With DFT-PBE, we obtain for Pd5PtSi3 [Amm2] a volume of 14.5 Å³ per atom.

Calculations on AlGaSb2 [P3m1] with DFT-PBEsol yield a volume of 28.9 Å³ per atom.

Calculations on zinc metasilicate [C2/m] with rigid-ion Morse (force field) (remark: doubtful: it relaxed to a cell whose proportions differ from the given one's by over 8%) yield a volume of 10.8 Å³ per atom. When ZnSiO3 (C2/c) is measured, the volume is 11.05 Å³/atom (diffraction).

Calculations on zinc-blende SiGe with GFN1-xTB (tight binding) yield a volume of 23.1 Å³ per atom.

With MACE-MPA-0 (machine-learned potential), we obtain for ZnHgS2 [P-4m2] a volume of 23.4 Å³ per atom.

Calculations on InSc3O6 [R3] with DFT-PBE yield a volume of 12.2 Å³ per atom.

Calculations on Sn2Li5 [R-3m] with DFT-PBEsol yield a volume of 17.7 Å³ per atom. When it is measured, the volume is 18.37 Å³/atom (diffraction).

With GFN1-xTB (tight binding), we obtain for HfPbSi4N8 [R3m] a volume of 10.5 Å³ per atom.